Task: estimate the QSGW with the vertex result for PbBi2O4 (Cmcm).
Answer: Eg (QSGW with vertex corrections) 2.97 eV and minimum vertical gap Eg,dir at the vertex-corrected QSGW level 3.39 eV

Q: What does r2SCAN give for B3W2 (P-3m1)?
A: The ΔHf is -0.31 eV atom⁻¹.

Q: What does NEVPT2 give for SrCdPF (P4/nmm)?
A: The Co²⁺ ⁴A_2 → ⁴T_1(F) transition energy is 0.85 eV and the E(⁴T_1(P)) of Co²⁺ is 2.31 eV.

Q: What does r2SCAN give for Al7GdNb8O32 (Pm) (remark: the magnetic order is undecided)?
A: The largest local moment is 6.75 μ_B, the μ_0M_s is 0.14 T and the lowest energy among non-FM spin configurations, referenced to FM is 0.0 meV per magnetic atom.

Q: What does r2SCAN give for CeHfO8Si2 (I-4m2)?
A: The theoretical density is 5.95 g cm⁻³, the energy above the lowest-energy combination of other phases is 48 meV/atom and the cohesion energy is 6.90 eV atom⁻¹.

Q: What does r2SCAN give for MoO15TaTcW2 (R3c)?
A: The theoretical density is 6.13 g cm⁻³, the energy above the lowest-energy combination of other phases is 61 meV/atom and the cohesion energy is 6.05 eV atom⁻¹.

Q: What does r2SCAN give for Ru2VY (Fm-3m)?
A: The largest local moment is 0.72 μ_B, the μ_0M_s is 0.00 T, the modulus of the electron spin polarization P(EF) is 0.00 % and the lowest energy among non-FM spin configurations, referenced to FM is -11 meV per magnetic atom.

Task: estimate the r2SCAN result for SrMnHf2S6 (C2/m).
Answer: shear modulus G 26 GPa and E 66 GPa

Q: What does r2SCAN give for Br2P3Zn (I-42d)?
A: The ΔHf is -0.45 eV atom⁻¹.

Task: estimate the r2SCAN result for C3HfNbTa (P3m1).
Answer: theoretical density 11.68 g cm⁻³, energy above the lowest-energy combination of other phases 4 meV/atom, cohesion energy 8.10 eV atom⁻¹ and DOS(EF) 0.25 per eV per atom

Q: What does r2SCAN give for Gd2SeTe2 (R-3m)?
A: The compression modulus is 19 GPa.

Task: estimate the LDA against the same mixture relaxed again result for AgLa6Sb5 (C2/m) (compare: mixture).
Answer: energy above the competing phase assemblage in the local-density approximation 62 meV/atom

Experimentally, O6Sb2Zn (P42/mnm) has a volume of 11.19 Å³/atom (diffraction).
Task: estimate the r2SCAN result for ordoñezite (O6Sb2Zn).
Answer: volume per atom 11.3 Å3/atom

Q: What does HSE06 give for I2NbTe2 (C2/m)?
A: The calculated band gap is 0.76 eV.

Task: estimate the r2SCAN result for GeO2RbTe2Ti4 (P4/mmm).
Answer: shear modulus G 33 GPa and E 86 GPa

Task: estimate the r2SCAN result for BNZr4 (Imma).
Answer: ΔHf -0.91 eV atom⁻¹

Experimentally, CuNbO3 (C2/m) has a volume of 13.54 Å³/atom (diffraction).
Q: What does r2SCAN give for CuNbO3 (C2/m)?
A: The volume per atom is 13.8 Å3/atom.

Task: estimate the r2SCAN result for Os3WYZr(11-20) surface (P63mc).
Answer: specific surface energy 2.51 J/m2

Task: estimate the r²SCAN+rVV10 result for ordered Hg0.25Zn0.75Te(102) surface (I-42m).
Answer: specific surface energy 0.39 J/m2

Task: estimate the r²SCAN+rVV10 result for ordered In0.5GaAl0.5O3 (Pna21).
Answer: ΔHf -2.35 eV atom⁻¹

Task: estimate the HSE06 result for AuB7Ga24N32 (P1) (remark: the magnetic order is undecided).
Answer: magnetic moment per atom 0.03 μB/atom

Task: estimate the r2SCAN result for Ir (Cm).
Answer: ΔHf 0.34 eV atom⁻¹

Task: estimate the r2SCAN result for CaO4Zr4 (P2/m).
Answer: calculated band gap 0.00 eV

Q: What does HSE06 give for TlScSiSeS3 (P212121)?
A: The calculated direct gap Eg^dir is 2.95 eV and the calculated fundamental gap including spin–orbit effects is 2.63 eV.

Task: estimate the r2SCAN result for CsGaTa9Te4(001) surface (P4/mmm).
Answer: vacuum work function 1.11 eV

Task: estimate the HSE06 result for K2MgAuAs (P63/mmc).
Answer: calculated direct gap Eg^dir 1.29 eV and calculated fundamental gap including spin–orbit effects 1.17 eV

Task: estimate the r2SCAN result for AcRh (Cmcm).
Answer: volume per atom 26.0 Å3/atom

Task: estimate the PBEsol result for LaPd3Si(110) surface (P4mm).
Answer: vacuum work function 4.06 eV

Q: What does r2SCAN give for AlAu3O2 (R-3m)?
A: The calculated band gap is 0.00 eV.

Task: estimate the r2SCAN result for C3Ta2Ti (P-3m1).
Answer: magnetic moment per atom 0.00 μB/atom

Q: What does r2SCAN give for K2Pd6Si (Fm-3m)?
A: The magnetic moment per atom is 0.00 μB/atom.

Q: What does r2SCAN give for Al4Mo31Rh5 (P4/mmm)?
A: The volume per atom is 15.2 Å3/atom.